Compound & Symmetry & Case & Theory & Remark & Result & experimental value \\
\hline
β-Sr2SiO4 & P21/c & Ba substituting for Sr (8-fold site), 1 in 8 & DD-r2SCANH & - & computed largest gap near E$_{F}$ 7.886 eV; computed highest occupied to lowest unoccupied eigenvalue gap 7.886 eV & - \\
Ga3Al5P4As4 & P1 & Si substituting for Ga (site 3 of 3), 1 in 6 & PBEsol & - & computed largest gap near E$_{F}$ 1.067 eV; computed highest occupied to lowest unoccupied eigenvalue gap 0.000 eV & - \\
B6PAs3Sb2 & P3m1 & neutral P vacancy, 48-atom cell & HSE06 & doubtful: the cell, or its vacuum, may be too small for this result & computed largest gap near E$_{F}$ 0.882 eV; computed highest occupied to lowest unoccupied eigenvalue gap 0.882 eV; maximum local spin moment 0.343 μ_B & - \\
tetragonal ordered CaSe$_{0.5}$Te$_{0.5}$ & P4/mmm, tetragonal & Se$_\text{Te}^{×}$ defect, 32-atom cell & GLLB-SC & - & computed largest gap near E$_{F}$ 3.615 eV; computed highest occupied to lowest unoccupied eigenvalue gap 3.615 eV & - \\
monoclinic AuScOSe & P2$_{1}$, monoclinic & Cd$_\text{Au}$ defect (6-fold site), 1 in 8 & HSE06 & doubtful & computed largest gap near E$_{F}$ 0.627 eV & - \\
tetragonal ordered Cd$_{0.4}$Zn$_{0.6}$Se & I-4m2, tetragonal & Ga$_\text{Zn}$ defect (site 1 of 2), 1 in 9 & PBEsol & doubtful: it relaxed to a cell whose proportions differ from the given one's by over 8% & computed largest gap near E$_{F}$ 0.632 eV; computed highest occupied to lowest unoccupied eigenvalue gap 0.000 eV & - \\
zinc peroxide (ZnO$_{2}$) & Pa$\bar{3}$ & B at the Zn position, 1 in every 8 substituted & HSE06 & - & computed largest gap near E$_{F}$ 2.395 eV; computed highest occupied to lowest unoccupied eigenvalue gap 2.395 eV; net μ$_{spin}$ per cell 1 μ_B; maximum local spin moment 0.375 μ_B & ZnO2 (Pa-3): band gap = 4.6 eV (nanostructure, optical absorption) \\
monoclinic Y$_{2}$SrTe$_{4}$ & P2/m, monoclinic & V$_\text{Y}^{×}$ defect (site 1 of 2), 28-atom cell & HSE06 & - & computed largest gap near E$_{F}$ 0.655 eV; computed highest occupied to lowest unoccupied eigenvalue gap 0.000 eV & - \\
orthorhombic SnNa$_{2}$Br$_{4}$ & Cmmm, orthorhombic & Tl$_\text{Sn}$ defect, 1 in 4 & HSE06 & - & computed largest gap near E$_{F}$ 2.027 eV; computed highest occupied to lowest unoccupied eigenvalue gap 0.662 eV; net μ$_{spin}$ per cell 1 μ_B; maximum local spin moment 0.275 μ_B & - \\
LiH3NI & P21 & Na substituting for Li, 1 in 12 & LDA+U & - & computed largest gap near E$_{F}$ 3.808 eV; computed highest occupied to lowest unoccupied eigenvalue gap 3.808 eV & - \\
rhombohedral TaLa$_{2}$NaO$_{6}$ & R3, rhombohedral & - & HSE06 & - & computed largest gap near E$_{F}$ 5.877 eV; computed highest occupied to lowest unoccupied eigenvalue gap 5.877 eV & - \\
rhombohedral Zn$_{3}$CdMg$_{3}$O$_{7}$ & R3m, rhombohedral & Mg$_\text{Zn}^{×}$ defect (site 1 of 3), 42-atom cell & HSE06 & - & computed largest gap near E$_{F}$ 2.163 eV; computed highest occupied to lowest unoccupied eigenvalue gap 2.163 eV & - \\
orthorhombic Pb$_{6}$S$_{5}$Se & Pmmm, orthorhombic & - & HSE06 & - & computed largest gap near E$_{F}$ 0.848 eV; computed highest occupied to lowest unoccupied eigenvalue gap 0.848 eV & - \\
monoclinic Ga$_{3}$Cu$_{4}$ScO$_{8}$ & P2/m, monoclinic & Cd$_\text{Ga}$ defect (site 3 of 3), 1 in 6 & HSEsol & - & computed largest gap near E$_{F}$ 1.839 eV; computed highest occupied to lowest unoccupied eigenvalue gap 0.000 eV; net μ$_{spin}$ per cell 1 μ_B; maximum local spin moment 0.280 μ_B & - \\
Hf2ZrS2Se4 & - & sheet & HSE06 & - & computed largest gap near E$_{F}$ 1.519 eV; computed highest occupied to lowest unoccupied eigenvalue gap 1.519 eV & - \\
chalcopyrite CuBS$_{2}$ & - & Ni$_\text{B}$ defect, 1 in 10 & AM05 & doubtful: the moment doesn't fit the electron count, so bands are partly filled on this k-mesh & computed largest gap near E$_{F}$ 1.441 eV; computed highest occupied to lowest unoccupied eigenvalue gap 0.000 eV & undoped CuBS2 (I-42d): band gap = 3.61 eV (powder, UV-Vis diffuse reflectance) \\
CuAlTe2 & I-42d & Mn substituting for Cu, 1 in 8 & vdW-DF2 & - & computed largest gap near E$_{F}$ 0.706 eV; computed highest occupied to lowest unoccupied eigenvalue gap 0.000 eV & undoped CuAlTe2 (I-42d): band gap = 2.06 eV \\
tetragonal CdBa$_{2}$H$_{6}$ & I4/mmm, tetragonal & Ba$_\text{Cd}^{×}$ defect, 36-atom cell & evGW@r2SCAN & - & computed largest gap near E$_{F}$ 2.737 eV; computed highest occupied to lowest unoccupied eigenvalue gap 2.737 eV & - \\
brownmillerite Al$_{2}$Ca$_{2}$O$_{5}$ & - & Ag$_\text{Al}$ defect (6-fold site), 25% Ag & PBEsol & - & computed largest gap near E$_{F}$ 2.204 eV; computed highest occupied to lowest unoccupied eigenvalue gap 0.864 eV & - \\
trigonal Ga$_{3}$InP$_{2}$As$_{2}$ & P3m1, trigonal & V$_\text{Ga}^{×}$ defect (next to 3 As and 1 P), 32-atom cell & HSE06 & doubtful: a hybrid seldom loses a moment, so this one has probably kept a false state from its start & computed largest gap near E$_{F}$ 0.951 eV; computed highest occupied to lowest unoccupied eigenvalue gap 0.000 eV; net μ$_{spin}$ per cell 0.000 μ_B; maximum local spin moment 0.000 μ_B & - \\
orthorhombic Ga$_{6}$P$_{2}$As$_{3}$Sb & Pmm2, orthorhombic & - & AM05 & - & computed largest gap near E$_{F}$ 0.274 eV; computed highest occupied to lowest unoccupied eigenvalue gap 0.274 eV & - \\
orthorhombic SnMgO$_{2}$ & Fmm2, orthorhombic & Na$_\text{Mg}$ defect (site 1 of 2), 8.33% Na & rVV10 & - & computed largest gap near E$_{F}$ 2.269 eV; computed highest occupied to lowest unoccupied eigenvalue gap 0.000 eV & - \\
triclinic Sn$_{4}$Ge$_{4}$SeTe$_{7}$ & P1, triclinic & Se$_\text{Te}^{×}$ defect (site 3 of 7), 32-atom cell & HISS & - & computed largest gap near E$_{F}$ 0.610 eV; computed highest occupied to lowest unoccupied eigenvalue gap 0.610 eV & - \\
hexagonal GeC & P-6m2, hexagonal & - & HSE06 & - & computed largest gap near E$_{F}$ 1.232 eV; computed highest occupied to lowest unoccupied eigenvalue gap 1.232 eV & - \\